{"formula": "TiWCu", "sg": "P4/nmm", "xc": "PBEsol", "V/N [Å³ per atom]": 14.3}
{"formula": "PaVO5", "sg": "Pma2", "xc": "r2SCAN+U", "V/N [Å³ per atom]": 13.5}
{"formula": "Ba2MnO4", "sg": "No. 139", "xc": "r2SCAN", "V/N [Å³ per atom]": 14.6}
{"formula": "Pr3Nb2N6", "sg": "No. 139", "xc": "r2SCAN", "V/N [Å³ per atom]": 14.9}
{"formula": "YMgO", "sg": "Cmce", "xc": "r2SCAN", "V/N [Å³ per atom]": 21.0}
{"formula": "KMoO(PO4)Cl", "sg": "No. 129", "xc": "r2SCAN+U", "V/N [Å³ per atom]": 17.0}
{"formula": "Tb2C2Te", "sg": "No. 15", "xc": "HSE06", "V/N [Å³ per atom]": 20.2}
{"formula": "AlSiCN", "sg": "No. 31", "xc": "r2SCAN+rVV10", "V/N [Å³ per atom]": 10.4}
{"formula": "La4SnTe3", "sg": "No. 139", "xc": "r2SCAN", "V/N [Å³ per atom]": 34.8}
{"formula": "FeGa", "sg": "No. 123", "measured": "FeGa (R-3m): volume = 13.33 Å³/atom (diffraction)", "xc": "r2SCAN", "V/N [Å³ per atom]": 12.9}
{"formula": "CdRh2S4", "sg": "Fd-3m", "xc": "r2SCAN", "V/N [Å³ per atom]": 18.9}
{"formula": "AgCu2AsTe4", "sg": "No. 82", "xc": "r2SCAN+rVV10", "V/N [Å³ per atom]": 27.6}
{"formula": "Sr2FePdO6", "sg": "No. 148", "xc": "r2SCAN+U", "V/N [Å³ per atom]": 12.0}
{"formula": "CaPr2Cu4P4", "sg": "No. 12", "xc": "r2SCAN", "V/N [Å³ per atom]": 18.8}
{"formula": "CaMg2Al2N4", "sg": "No. 8", "xc": "HSE06", "V/N [Å³ per atom]": 11.9}
{"formula": "Zr2BeAs", "sg": "P21/m", "xc": "r2SCAN", "V/N [Å³ per atom]": 17.0}
{"formula": "Bi6MoO12", "sg": "No. 148", "xc": "r2SCAN", "V/N [Å³ per atom]": 15.4}
{"formula": "ThCo2Sn2", "sg": "No. 129", "xc": "r2SCAN", "V/N [Å³ per atom]": 19.9}
{"formula": "Fe8In2Sn", "sg": "No. 12", "xc": "r2SCAN", "V/N [Å³ per atom]": 14.2}
{"formula": "In4As3Te", "sg": "I-42m", "xc": "r2SCAN", "V/N [Å³ per atom]": 31.6}
{"formula": "MoTeSe", "sg": "No. 186", "xc": "r2SCAN+rVV10", "V/N [Å³ per atom]": 23.0}
{"formula": "AgCu2SbTe4", "sg": "No. 82", "xc": "HSEsol", "V/N [Å³ per atom]": 28.6}
{"formula": "CaPtAl6", "sg": "No. 123", "xc": "r2SCAN", "V/N [Å³ per atom]": 19.3}
{"formula": "Sc5MgIn2", "sg": "Amm2", "xc": "r2SCAN", "V/N [Å³ per atom]": 22.9}